- Sn3Si7 (R3m), As substitutional on Si (AsSi) (site 7 of 7), x_As = 14.3%: GGA-PBEsol lattice constant a 4.158 angstrom, cell length c 48.73 angstrom, average distance from the impurity site to the 4 nearest atoms 2.435 angstrom, relative change in mean atomic volume 1.315 %
- W2Se3Te (P-3m1), I substitutional on Se (ISe) (site 1 of 3), 1 out of 18: PBE+D3(BJ) lattice constant a 3.339 angstrom, cell length c 26.24 angstrom, average distance from the impurity site to the 3 nearest atoms 2.807 angstrom, relative change in mean atomic volume 1.032 %
- γ-Ge3N4 (Fd-3m), Al substitutional on Ge (AlGe) (4-fold site), 1 out of 12: GGA-PBE lattice constant a 8.316 angstrom, average distance from the impurity site to the 4 nearest atoms 1.925 angstrom, relative change in mean atomic volume 0.151 %
- HfTi3O8 (C222), vanadium substitutional on Ti (site 1 of 2), 1 out of 9: GGA-PBEsol lattice constant a 5.393 angstrom, cell parameter along the b axis 9.834 angstrom, cell length c 5.401 angstrom, average distance from the impurity site to the 6 nearest atoms 1.940 angstrom, relative change in mean atomic volume -0.266 %
- HfTaTe4 (P2/m), Sb substituting for Te (next to 2 Hf and 1 Ta), 1 in 16: r²SCAN+D3(BJ) lattice constant a 6.631 angstrom, cell parameter along the b axis 3.816 angstrom, cell length c 6.760 angstrom, average distance from the impurity site to the 3 nearest atoms 2.829 angstrom, relative change in mean atomic volume -0.436 %
- SnS2, As substitutional on S (AsS) in a sheet, 1 out of 24: GGA-PBE lattice constant a 3.696 angstrom, thickness between the outermost atoms 3.248 angstrom, average distance from the impurity site to the 3 nearest atoms 2.745 angstrom, areal strain based on area per atom 0.102 %
- CSi2 (Imm2): GGA-PBE lattice constant a 3.232 angstrom, cell parameter along the b axis 10.14 angstrom, cell length c 4.807 angstrom, mass per unit volume 2.874 g/cm3, nearest-neighbor distance averaged over all atoms 1.989 angstrom, smallest interatomic separation 1.925 angstrom
- trigonal Ge2Sb2Te5: rev-vdW-DF2 lattice constant a 4.276 angstrom, cell length c 17.14 angstrom; vs experimental value: a = 4.226, c = 17.281 Å (trigonal, single crystal)
- In4Te2SeS (P3m1): PBE+D3(BJ) lattice constant a 4.145 angstrom, cell length c 16.99 angstrom
- TiNb2CN2 (P-3m1): GGA-PBE lattice constant a 3.102 angstrom, cell length c 7.618 angstrom, mass per unit volume 7.158 g/cm3, nearest-neighbor distance averaged over all atoms 2.171 angstrom, smallest interatomic separation 2.148 angstrom
- Hf12AsS20Se3 (R3): r²SCAN+D3(BJ) lattice constant a 12.66 angstrom, cell length c 17.66 angstrom
- orthorhombic SnS (Pnma): rev-vdW-DF2 lattice constant a 11.31 angstrom, cell parameter along the b axis 4.024 angstrom, cell length c 4.317 angstrom; vs experimental value: a = 3.98, b = 4.33, c = 11.18 Å (orthorhombic layered, on the paper's own axes)